DFT results

Experiment gives In3AlP4 (alloy, P63mc) a band gap of 2.05 eV (nanostructure, 300 K, cathodoluminescence). DFT-HSE06 predicts that In3AlP4 [I-42m, #121] has a calculated bandgap of 2.01 eV.

EV93 gives InGa2Al3P6 [P-4m2] (at 1 GPa) a calculated bandgap of 2.01 eV.

Measurements on SnS2 (P-3m1) find a band gap of 2.22 eV (single crystal, n-type, grown by chlorine vapor transport). N12-SX gives SnS2 [R-3m, #166] ((0001) biaxial strain, ε = -1.6%) a calculated bandgap of 2.32 eV.

DFT-HSE06 predicts that Cd2Hg3S3Se2 [Imm2] (-1.2% biaxial strain in the (001) plane) has a calculated bandgap of 0.71 eV.

HSEsol gives W2Ta2Si7Ge [I4mm, #107] a calculated bandgap of 0.00 eV.

In experiments on SrCuO2 (Cmcm), the band gap is 1.42 eV (single crystal, 300 K, polarized absorption). LDA+U predicts that orthorhombic SrCuO2 has a calculated bandgap of 0.00 eV.

DD-RSH-CAM gives Fr2Cd2BrCl5 [Amm2, #38] a calculated bandgap of 6.44 eV.

EV93 gives Y2Sc2AlN5 [R3m] (+1% uniaxial strain along [1-100]) a calculated bandgap of 0.36 eV.

r2SCANh gives MgCdZn3S5 [R3m, #160] (uniaxial [1-100] strain of +2%) a calculated bandgap of 2.85 eV.

DFT-HSE06 predicts that SrCu2Al9 [P6/mmm, #191] has a calculated bandgap of 0.00 eV.

HSE06+D3(BJ) gives Ti2Mo2S5Se3 [P3m1] a calculated bandgap of 0.00 eV.

r2SCAN0 gives CsRbAuI [F-43m, #216] a calculated bandgap of 4.39 eV.

DFT-HSE06 gives Mg4STe3 [R3m, #160] a calculated bandgap of 2.66 eV.

PBEsol+D3(BJ) gives BaSr2CaTe4 [P2/m, #10] a calculated bandgap of 1.53 eV.

DFT-r2SCAN gives MgCd4Te5 [I-4m2] (-3% biaxial strain in the (001) plane) a calculated bandgap of 1.44 eV.

DFT (LDA) predicts that Al6Si5 [R-3c] (on the lattice of Al6Ge5) has a calculated bandgap of 0.48 eV.

DFT-PBEsol predicts that Sr3Ti2ZrO9 [P-3m1, #164] (biaxially strained by +2.4% in the (0001) plane, cell otherwise fixed) has a calculated bandgap of 2.03 eV.

When Cs2TeBr4I2 (alloy, Fm-3m) is measured, the optical gap is 1.73 eV (300 K, UV-visible absorption onset). DFT (LDA) gives Cs2TeBr4I2 [I4/mmm, #139] a calculated bandgap of 1.15 eV.

DFT-PBEsol predicts that YZn2SbO6 [R3, #146] has a calculated bandgap of 2.36 eV.

DFT-HSE06 predicts that Ba4SbAs3O14 [C2/m, #12] has a calculated bandgap of 2.07 eV.

DFT-HSE06 predicts that Mg2CaI6 [C2/m] has a calculated bandgap of 4.42 eV.

DFT-HSE06 predicts that Cd3STe2 [C2, #5] has a calculated bandgap of 0.71 eV.

SCAN+rVV10 gives InAlWO6 [P-31c] (+3% biaxial strain in the (0001) plane) a calculated bandgap of 2.76 eV.

DFT-HSE06 predicts that ReRh3 [P63/mmc] has a calculated bandgap of 0.00 eV.

DFT-HSE06 gives CsKNaSb [P-3m1] a calculated bandgap of 0.96 eV.

As measured, Al0.5In0.5N (alloy, wurtzite, P63mc) has an optical gap of 2.56 eV (film, sputtered on sapphire, degenerate n-type 10^20-10^21 cm-3, Burstein-Moss shifted). DFT-HSE06 predicts that AlInN2 [P-4m2] (+3% uniaxial strain along [100], other dimensions held) has a calculated bandgap of 2.01 eV.

DFT-PBEsol predicts that HfTaGa [Ima2, #46] has a calculated bandgap of 0.00 eV.

QSGW gives MgHgS2 [R-3m, #166] a calculated bandgap of 3.54 eV.

HISS gives TaTiGeSi3 [C2, #5] a calculated bandgap of 0.00 eV.

DFT (LDA) predicts that Pb3HgTe4 [Pm] has a calculated bandgap of 0.39 eV.

LDA+SOC predicts that Na2LiInBr2Cl4 [P1, #1] has a calculated bandgap of 3.03 eV.

optB88-vdW gives Y2LiSb4 [P-4m2] (on the lattice of Y2ZnSb4) a calculated bandgap of 0.00 eV.